Simulation summary

CdSn4Se5 (I4/m), at 1.5 GPa by PET-MAD-S 1.6 (machine-learned potential) → volume 25.8 Å³/atom
Ba2SrMgTe4 (P2/m) by PBEsol → volume 36.2 Å³/atom
PdAuCu2In8 (I4/mmm) by HSE06 → volume 22.0 Å³/atom
Li2TeCl6 (P-31m) by HSE06+D3 → volume 24.0 Å³/atom
Fe14CoGa (Cmmm) by PET-OMat-S (machine-learned potential) → volume 11.6 Å³/atom
NbSnPtS6 (P3m1), at 1 GPa by r2SCAN+rVV10 → volume 20.0 Å³/atom
PbGe9 (I-4m2), (100) in-plane biaxial strain of -0.5% by MACE-MPA-0 (machine-learned potential) → volume 24.8 Å³/atom
FeNi (Pm-3m) by PBEsol → volume 11.2 Å³/atom; vs measured: FeNi (P4/mmm): volume = 11.49 Å³/atom (diffraction)
CaAuCd3 (I4mm) by SOGGA → volume 23.0 Å³/atom
CsPbInCl6 (P312), (0001) in-plane biaxial strain of +1.5% by PBEsol → volume 36.2 Å³/atom
TiSi2O6 (C2) by LDA → volume 13.8 Å³/atom
Bi2Si3O9 (P63/m) by r2SCAN → volume 13.8 Å³/atom
Pb2HgSe3 (Immm) by MACE-MPA-0 (machine-learned potential) → volume 28.1 Å³/atom
Ga6AlPSb6 (Imm2) by PBEsol → volume 27.2 Å³/atom
WCoNi2Ge2 (P4mm) by PBEsol → volume 12.7 Å³/atom
Ni2MnIn (Fm-3m) by PBEsol → volume 13.2 Å³/atom; vs measured: volume = 14.01 Å³/atom (diffraction)
Se2Br (C2/m) by r2SCAN+D3(BJ) → volume 27.9 Å³/atom
Ta2Co2Al (P4/mbm), (001) in-plane biaxial strain of +1.5% by MS-B86bl → volume 14.4 Å³/atom
LiRhSe2 (R-3m) by r2SCAN → volume 18.3 Å³/atom
CaCo3CuB (P6/mmm), (0001) in-plane biaxial strain of -1.5% by PBEsol → volume 12.0 Å³/atom
Zr2PdCu (P4/mmm), uniaxially strained by +2% along [110] by PET-OMAD-S (machine-learned potential) (remark: doubtful: it relaxed to a cell whose proportions differ from the given one's by over 8%) → volume 17.4 Å³/atom
MgCd2Zn3S6 (P3m1), (11-20) in-plane biaxial strain of -1% by PET-OMAD-S+D3(BJ) (machine-learned potential) → volume 20.7 Å³/atom
Ba4CuAgAu2O8 (I4/mmm), at 7.5 GPa by PBEsol → volume 15.8 Å³/atom
ScTaN2O (P4mm), at 10 GPa by MACE-MPA-0 (machine-learned potential) → volume 12.9 Å³/atom